DFT results

PBEsol predicts that a neutral scandium vacancy defect (site 2 of 2) in MgSc$_{2}$TaN$_{4}$ (space group P2/m) (32-atom cell, chemical potentials of the pure elements) has a formation energy E$_{f}$ of 5.80 eV.
HISS gives the (100) surface plane of CdHg$_{2}$Zn$_{2}$Se$_{5}$ (space group Imm2) (thickness t = 4.2 Å) a calculated E$_{g}$ of 2.52 eV.
HSE06 gives a neutral vanadium vacancy defect (next to 4 Mo and 4 V) in V$_{3}$Mo (space group Fm$\bar{3}$m) (32-site supercell, μ_V at the V-rich limit) (remark: doubtful: it includes the strain energy of another functional's geometry) a formation energy E$_{f}$ of 2.85 eV.
HSE06 predicts that Zn$_{3}$HgS$_{2}$Se$_{2}$ (space group C2) has a calculated E$_{g}$ of 2.05 eV.
r2SCAN+SOC gives Nb$_{4}$SiBi$_{2}$ (space group I4/mcm) a density of states within about 0.4 eV of the Fermi energy of 0.558 states/eV per atom.
PET-MAD-S 1.6 (machine-learned potential) predicts that Ga substituting for In in Pd2InSb (space group P-6m2) (1 in 8) has a substitution energy E$_{sub}$ of 0.16 eV.
HSE06 gives the (100) surface plane of SrAu$_{2}$Al$_{2}$ (space group I4/mmm) (thickness t = 8.6 Å) a calculated E$_{g}$ of 0.00 eV.
r2SCAN predicts that Zr$_{5}$N$_{2}$ (space group P$\bar{1}$) has a density of states within about 0.4 eV of the Fermi energy of 0.636 states/eV per atom.
LDA predicts that the (100) surface of Ba4GaO (space group Pmn21) (10.6 Å film) has a density of states within about 0.2 eV of the Fermi energy of 0.717 states/eV per atom.
r2SCAN gives an arsenic atom occupying a selenium lattice site (5-fold site) in Ba$_{2}$Se$_{3}$ (space group I4$_{1}$md) (1/18 substitution) a cell parameter a of 6.218 Å, a unit-cell edge length c of 16.90 Å, an average distance from the dopant site to its nearest neighbor of 2.384 Å and a ΔV$_{atom}$/V$_{atom}$ of 0.407 %.
PBEsol gives TaB2 (space group I41/amd) a density of states within about 0.2 eV of the Fermi energy of 0.298 states/eV per atom, a Hill shear modulus of 217.4 GPa, a Young's modulus (Voigt–Reuss–Hill average) of 532.2 GPa, a C$_{11}$ of 555.7 GPa, a C$_{12}$ of 206.7 GPa and a C$_{13}$ of 179.3 GPa. Experimentally, TaB2 (P6/mmm) has a shear modulus of 228 GPa (powder) and a Young's modulus of 551 GPa (powder).
r2SCAN predicts that the (11$\bar{2}$0) surface plane of Ge$_{3}$Si$_{2}$C (space group P3m1) (thickness t = 7.4 Å) has a density of states within about 0.2 eV of the Fermi energy of 0.211 states/eV per atom.
r2SCAN gives a (110)-oriented film of InMnI$_{3}$ (slab thickness of about 8 Å, indexed in the ordered cell, I atoms nearest the surface replaced with Br) a maximum spin magnetic moment on a single atom of 4.400 Bohr magnetons.
rVV10 predicts that a sheet of MnPt2Se6 (space group C2/m) (1 layer) has a magnetic moment of 0.33 μB per atom.
BEEF-vdW predicts that the (11$\bar{2}$0) surface plane of YGaSe$_{2}$ (space group R$\bar{3}$m) (thickness t = 10.1 Å) has a CBM depth below vacuum of 3.63 eV.
PBEsol predicts that a neutral silicon vacancy defect (site 1 of 2) in Mg$_{2}$Si (space group P$\bar{6}$2m) (54-site supercell, μ_Mg at the Mg-rich limit) has a formation energy E$_{f}$ of 0.79 eV.